Simulation summary

## UZrC2 [R-3m]
DFT-r2SCAN results
volume per atom: 14.3 Å³/atom

## BeMgSi2As4 [I-4, No. 82]
diffusion Monte Carlo on cohesion (with LDA's fixed nodes) results
cohesive energy E_coh from diffusion quantum Monte Carlo: 3.54 eV per atom

## Sc-Pd-Sn compound ScPd3Sn [Cmcm, No. 63]
DFT-r2SCAN results
formation energy: -0.81 eV per atom

## Ba2MnB6O12 [R-3]
DFT (HSE06) results
HSE06 starting-point band gap for G0W0: 5.09 eV

## zinc-blende GaN [F-43m]
DFT-HSE06 results
calculated E_gap: 3.00 eV
experimental value: band gap 3.3 eV (zincblende, 0 K, direct)

## Cd2Zn2TeS3 [C2]
r2SCAN+rVV10 results
B_0: 64 GPa

## tungsten cobalt boride (W2CoB2) [Immm, No. 71]
DFT-r2SCAN results
formation energy: -0.42 eV per atom

## rubidium copper manganese selenide (RbCuMnSe2) [I-4m2, No. 119]
DFT-r2SCAN results
B_0: 33 GPa

## Cu-Ga compound Cu3Ga [P63/mmc, No. 194]
DFT-r2SCAN results
ρ: 8.91 g/cc
formation energy ΔE_cp relative to the most competing phases: -4 meV atom⁻¹
cohesive energy per atom: 3.74 eV per atom
electronic DOS g(E_F): 0.30 per eV per atom

## Sc5CS4 [C2/m, No. 12]
DFT-r2SCAN results
shear modulus μ: 76 GPa
Young's modulus: 184 GPa

## P4O7Se [P-1, No. 2]
diffusion Monte Carlo on cohesion (with LDA's fixed nodes) results
cohesive energy E_coh from diffusion quantum Monte Carlo: 4.59 eV per atom

## barium manganese iron oxide (BaMn2Fe4O11) [Cc, No. 9], (023) facet
r2SCAN+U results
remark: may be polar
γ_surf: 1.35 J/m^2

## rubidium indium telluride (RbInTe) [Pnma, No. 62]
DFT-r2SCAN results
volume per atom: 41.0 Å³/atom

## Al2SiTe [P-4m2, No. 115]
DFT-HSE06 results
calculated E_g^dir: 1.83 eV

## lead lanthanum bromide (PbLa2Br2) [R-3m, No. 166]
r2SCAN+rVV10 results
ρ: 5.95 g/cc
formation energy ΔE_cp relative to the most competing phases: 16 meV atom⁻¹
cohesive energy per atom: 4.49 eV per atom

## β-CrPO4
DFT-HSE06 results
calculated E_gap: 4.32 eV

## barium tin oxide (BaSnO3) [R-3, No. 148]
AFQMC on cohesion (with the RPA's size correction) results
cohesive energy from auxiliary-field quantum Monte Carlo: 5.11 eV per atom
correlation fraction of the cohesive energy (E_coh^corr/E_coh): 42 %

## calcium molybdenum oxide (CaMoO4) [F-43m, No. 216]
DFT-r2SCAN results
volume per atom: 32.4 Å³/atom
experimental value: CaMoO4 (I41/a): volume 12.98 Å³/atom (diffraction)

## Fe2Zn3 [I4/mmm]
DFT-r2SCAN results
site magnetic moment (max.): 2.77 μB
saturation magnetic polarisation J_s: 0.93 T
modulus of the electron spin polarization P(E_F): 27 %
ferromagnetic stabilization energy relative to the lowest competing magnetic order: 8 meV per magnetic atom

## delta-SrSiO3 (001)
DFT-r2SCAN results
γ_surf: 0.46 J/m^2

## potassium sodium scandium iodide (KNa2ScI6) [R3, No. 146], (10-14) facet
r2SCAN+rVV10 results
γ_surf: 0.23 J/m^2

## cubic YNaK2F6
DFT-r2SCAN results
calculated E_g^dir: 7.34 eV

## SeS7 [P-1]
r2SCAN+rVV10 results
net spin moment: 0.00 μB per atom

## TiSnSb [Fddd]
DFT-PBEsol results
formation energy: -0.40 eV per atom

## strontium cobalt silicide (SrCoSi3) [I4mm, No. 107]
DFT-r2SCAN results
formation energy: -0.35 eV per atom

## gadolinium scandium oxide (GdScO3) [Pnma, No. 62]
DFT-r2SCAN results
B_0: 177 GPa

## Ba3NiTa2O9 [P-3m1]
DFT-HSE06 results
remark: the magnetic order is undecided
site magnetic moment (max.): 1.75 μB
saturation magnetic polarisation J_s: 0.00 T
ferromagnetic stabilization energy relative to the lowest competing magnetic order: -1 meV per magnetic atom

## Ca2OI2 [Ibam, No. 72]
r2SCAN+rVV10 results
shear modulus μ: 8 GPa
Young's modulus: 22 GPa

## manganese iron silicide (Mn2FeSi) [F-43m, No. 216]
r2SCAN+DMFT at 600 K with a fixed double counting results
magnetic-ion contribution to the states at the poorer edge of the DMFT gap (0 if there is no gap or a wide band sets it): 0.00 %

## Mg2BN2Br [R-3m, No. 166]
AFQMC on cohesion (with the RPA's size correction) results
cohesive energy from auxiliary-field quantum Monte Carlo: 4.612 eV per atom
correlation fraction of the cohesive energy (E_coh^corr/E_coh): 33 %

## hexagonal MnNiGe [P63/mmc], (0001) surface
DFT-r2SCAN results
workfunction: 3.83 eV

## AlCrSbO6 [P42nm]
DFT-HSE06 results
calculated E_gap: 2.09 eV